With HSE, we obtain for TiNiGe [Pnma] (-1.5% biaxial strain in the (001) plane) a calculated band gap of 0.00 eV.
Calculations on MgCd3O4 [#215] with GGA-PBEsol (remark: without LO-TO splitting) yield a highest zone-center phonon of 490 cm⁻¹.
With GGA-PBEsol, we obtain for TiZn2Si [#12] a volume of 13.8 Å³ per atom.
Calculations on Pb3HgS4 [#123] with r²SCAN (remark: without LO-TO splitting) yield a highest zone-center phonon of 268 cm⁻¹.
With PET-OMat-S (machine-learned potential), we obtain for Co2ZnSn [#225] (+0.8% (110) biaxial strain) a volume of 13.7 Å³ per atom.
With r2SCAN+SOC, we obtain for TiMoRuPt [#40] a formation energy of -0.36 eV per atom.
With HSE, we obtain for Sr2AlO3H [#107] (+1.5% (110) biaxial strain) a calculated smallest direct gap of 5.824 eV.
Calculations on InBiO2 [#194] (-3.6% (11-20) biaxial strain) with PET-OMat-S (machine-learned potential) yield an energy relative to the unstrained cell of 30.29 meV/atom and a mean in-plane stress, positive in tension of -8.140 GPa.
With PET-OMat-S+D3(BJ) (machine-learned potential), we obtain for Zr2Sn2PtS10 [#164] a volume of 21.2 Å³ per atom.
With BLYP, we obtain for K2HfH6 [P-62m] a bulk modulus of 35 GPa.
With LDA, we obtain for carbon tetrafluoride phase II (remark: doubtful: the pseudopotential, basis or grid may have caused an error) a volume of 10.8 Å³ per atom. Measurements on it find a volume of 13.28 Å³/atom (diffraction).
Calculations on K2CaZrS4 [#10] with Hartree-Fock yield a lowest optical phonon at the zone centre (negative if imaginary) of 80.31 cm⁻¹.
With r2SCAN+SOC, we obtain for InAl3N3Sb [#6] a formation energy of -0.62 eV per atom.
Calculations on Mg5CdZn2O8 [#123] with GW (G0W0@r2SCAN) yield a calculated smallest direct gap of 4.783 eV.
With r²SCAN, we obtain for rocksalt magnesium selenide [#225] (uniaxial strain ε = -2% along [111]) a lattice constant a of 5.444 Å, a density of 4.254 g/cm³, a mean distance to the nearest neighbour of 2.722 Å, a shortest distance from Mg to its first shell of neighbours of 2.722 Å, a longest distance from Mg to its first shell of neighbours of 2.722 Å and a mean transverse strain of 0.439 %. In experiments on unstrained MgSe (rock salt, Fm-3m), a = 5.46 Å (300 K, X-ray diffraction) and the density is 4.2 g/cm³.
Calculations on TaMoAsP [#44] with r²SCAN yield a formation energy of -0.64 eV per atom.